We ran DFT-r2SCAN on Cu<sub>15</sub>Ga<sub>4</sub>Si (space group No. 123) and found that its nearest neighbours (Cu–Cu) is 2.52 Å, its nearest neighbours (Cu–Si) is 2.52 Å and its nearest neighbours (Cu–Ga) is 2.57 Å. When V7Au (space group I4/mmm) is calculated with DFT-r2SCAN, the nearest neighbours (V–V) is 2.52 Å and the nearest neighbours (V–Au) is 2.66 Å. When TiV<sub>2</sub>Co (space group No. 71) is calculated with DFT-r2SCAN, the mean interband ε2 from 800 to 2500 nm is 39. We ran r2SCAN+U on MgMnGaO4 (space group P4122) and found that its distance to the next valence band of its spin is 0.00 eV. We ran r2SCAN+rVV10 on Ba5BiAs2 (space group I4/mcm) and found that its net spin moment (with spin-orbit coupling) is 0.99 μB per formula unit. We ran r2SCAN+rVV10 on Ba<sub>6</sub>Sn<sub>2</sub>NF (space group No. 225) and found that its sunlight absorbed by an opaque piece is 62 %, its daylight through a 10 nm film is 37 % and its mean interband ε2 from 800 to 2500 nm is 11. We ran GW (G₀W₀@r2SCAN) on ZnNiF<sub>6</sub> (space group No. 148) and found that its theoretical least direct gap is 3.59 eV, its quasiparticle weight at valence top is 0.65, its quasiparticle weight at conduction bottom is 0.66, its theoretical band gap with spin-orbit coupling is 3.58 eV and its theoretical least direct gap with spin-orbit coupling is 3.59 eV. When HoAuIn (space group No. 189) is calculated with DFT-r2SCAN, the volume is 22 Å³/atom. Measurements on HoAuIn (P-62m) find a volume of 22.02 Å³/atom (diffraction). When SrVGe<sub>3</sub> (space group No. 194) is calculated with DFT-r2SCAN, the resistivity times mean free path along worst axis is 39.0 ×10⁻¹⁶ Ω m². We ran r2SCAN+rVV10 on C<sub>4</sub>H<sub>12</sub>N<sub>2</sub>S<sub>2</sub>Zn (space group No. 15) and found that its mean electron effective mass is 1.60 m_e. When SrCuGa (space group No. 189) is calculated with DFT-r2SCAN, the resistivity times mean free path along worst axis is 17.2 ×10⁻¹⁶ Ω m². When MnAg2Au (space group I4/mmm) is calculated with DFT-r2SCAN, the mean Bader charge (Mn) is 0.92 e, the mean Bader charge (Ag) is -0.10 e and the mean Bader charge (Au) is -0.73 e. We ran DFT-HSE06 on Rb<sub>2</sub>KV<sub>2</sub>F<sub>7</sub> (space group No. 139) and found that its theoretical band gap is 3.4 eV. We ran DFT-r2SCAN on Li<sub>6</sub>Hf<sub>2</sub>ZrN<sub>6</sub> (space group No. 162) and found that its distance to the next valence band is 0.00 eV. When Hf3CoB7 (space group Cmcm) is calculated with DFT-r2SCAN, the states at the Fermi level per eV per atom of its element (Hf 5d) is 0.37, the states at the Fermi level per eV per atom of its element (Co 3d) is 0.97 and the states at the Fermi level per eV per atom of its element (B 2p) is 0.10. We ran r2SCAN+U shifted to the HSE06 gap on SrLa<sub>3</sub>Ti<sub>4</sub>O<sub>12</sub> (space group No. 1) and found that its refractive index at 589 nm (at 5° from c) is 1.54, its refractive index at 589 nm (at 41° from a) is 2.03 and its refractive index at 589 nm (at 41° from b) is 2.56.